| crystal | space group | system | method | remark | result | experiment |
|---|---|---|---|---|---|---|
| orthorhombic InGa3As2Sb2 | Pmm2 | - | DFT (r2SCAN) | - | volume per atom 27.2 Å3/atom | - |
| hexagonal LaCu | P6_3/mmc | - | DFT (PBEsol) | - | bulk modulus B 28 GPa | - |
| K2Pb2AsP | R3m | - | hybrid DFT (HSE06) | - | crystallographic density Dx 5.059 g cm⁻³; average distance from each atom to its closest neighbor 2.923 Å; unit-cell parameter a 4.198 Å; c-axis lattice parameter 38.61 Å; mean bond length between the K site and its 3 nearest neighbours 3.228 Å | - |
| tetragonal Ni7Pt | P4/mmm | - | DFT (PBEsol) | - | power reflection coefficient at 589 nm 69.92 %; 589 nm refractive index 2.340; extinction coefficient κ (λ = 589 nm) 4.467; 193 nm refractive index 1.247; extinction coefficient κ (λ = 193 nm) 1.945 | - |
| trigonal SiSe2 | P-3m1 | +2.25% biaxial strain in the (0001) plane | r2SCAN+rVV10 | - | volume per atom 22.4 Å3/atom | unstrained SiSe2 (Ibam): volume 28.25 Å³/atom (diffraction) |
| pyrite-type PtO2 | - | +2.4% biaxial strain in the (111) plane | DFT (r2SCAN) | - | unit-cell parameter a 4.987 Å; crystallographic density Dx 12.18 g cm⁻³; average distance from each atom to its closest neighbor 2.025 Å; shortest O–neighbor distance in the first coordination shell 2.015 Å; distance from oxygen to the furthest atom in its first coordination sphere 2.063 Å; strain along the (111) plane normal -1.561 % | unstrained PtO2 (phase not stated): density 10200 kg/m³, or 10.2 g/cm³ (298 K) |
| tetragonal Hf5Mn4Co | P4/mmm | - | HSE12s | doubtful: it relaxed to a cell whose proportions differ from the given one's by over 8% | volume per atom 18.1 Å3/atom | - |
| double perovskite Ba2MnMoO6 | Fm-3m | - | WC | - | magnetic moment 0.49 μB/atom | - |
| rhombohedral Cu2NbVO6 | R3 | -3% uniaxial strain along [0001] | DFT (r2SCAN) | - | volume per atom 10.4 Å3/atom | - |
| rhombohedral RbCrSe2 | R-3m | - | OFR2 | - | magnetic moment 0.75 μB/atom | - |
| orthorhombic NiSi | Pmmn | - | DFT (PBEsol) | - | volume per atom 11.3 Å3/atom | NiSi (Pnma): volume 12.10 Å³/atom (diffraction) |
| tetragonal K4Sn4As2BiSb | I4mm | - | r2SCAN+SOC | - | calculated energy gap 0.00 eV | - |
| cubic LiYCu4 | F-43m | - | DFT (PBEsol) | without LO-TO splitting | highest optical phonon frequency at Γ 326 cm-1 | - |
| tetragonal Fe6GaCd | P4/mmm | on the lattice of Fe6GaIn | r2SCAN+SOC | - | magnetic moment 1.93 μB/atom | - |
| tetragonal MgMn2Pt9 | P4/mmm | - | SOGGA | - | magnetic moment 0.66 μB/atom | - |
| cubic LiVIrAl | F-43m | - | hybrid DFT (HSE06) | - | formation energy from the elements -0.74 eV atom⁻¹ | - |
| cubic Ti7AlN2 | Fm-3m | - | PBEsol+SOC | - | electronic DOS in a window of about ±0.2 eV centered on the Fermi energy 1.019 states/eV per atom | - |
| TiGe2SiO8 | Cmmm | - | DFT (r2SCAN) | - | hole conductivity effective mass (directional harmonic mean) 1.523 m₀ | - |
| BeCd5Te6 | P3m1 | +2.4% biaxial strain in the (11-20) plane, other dimensions held | DFT (PBEsol) | - | CBM effective mass 0.07 m₀ | - |
| cubic TiTaFeNi | F-43m | - | MACE-MPA-0 (machine-learned potential) | - | wavenumber of the lowest-lying optical phonon at the Brillouin zone centre (negative if imaginary) 115.7 cm-1 | - |
| monoclinic In8P3Sb5 | Cm | Cm order with 29% unlike pairs | r2SCAN50 | - | calculated Eg^dir 2.245 eV | - |
| orthorhombic HfPd3Si5 | Imm2 | - | hybrid DFT (HSE06) | - | calculated energy gap 0.00 eV | - |
| trigonal TaMoCo | P3m1 | - | EAM (force field) | - | wavenumber of the lowest-lying optical phonon at the Brillouin zone centre (negative if imaginary) 39.52 cm-1 | - |
| orthorhombic Pt5ZnAl2 | Cmmm | on the lattice of Ni5ZnAl2 | DFT (PBEsol) | - | calculated energy gap 0.00 eV | - |
| monoclinic HgZn4S2Te3 | Cm | - | DFT (PBEsol) | - | CBM effective mass 0.08 m₀ | - |
| tetragonal ZnO2 | P4_2/mnm | - | DFT (LDA) | - | electronic DOS in a window of about ±0.2 eV centered on the Fermi energy 0.930 states/eV per atom | - |
| Mg2Cd5Te7 | R3m | +2.25% biaxial strain in the (0001) plane | DFT (PBEsol) | - | calculated energy gap 0.79 eV | - |
| monoclinic SnF4 | C2/c | at 1 GPa | HISS | - | calculated Eg^dir 6.717 eV | - |
| trigonal BaTiSe3 | P3m1 | - | DFT (PBEsol) | - | θD^el 218.6 K | - |
| monoclinic Al4PAsSb2 | Cm | -1.5% uniaxial strain along [001] | GW (G0W0@r2SCAN) | - | calculated Eg^dir 1.814 eV | - |
| Ti2AlC MAX phase | P6_3/mmc | +4.5% biaxial strain in the (10-10) plane, other dimensions held | r2SCAN+rVV10 | - | electronic DOS in a window of about ±0.2 eV centered on the Fermi energy 0.334 states/eV per atom | - |
| rhombohedral InAlO3 | R3c | -0.5% biaxial strain in the (0001) plane | DFT (r2SCAN) | - | unit-cell parameter a 5.116 Å; c-axis lattice parameter 13.38 Å; crystallographic density Dx 6.236 g cm⁻³; average distance from each atom to its closest neighbor 1.924 Å; shortest In–neighbor distance in the first coordination shell 2.097 Å; distance from indium to the furthest atom in its first coordination sphere 2.271 Å | - |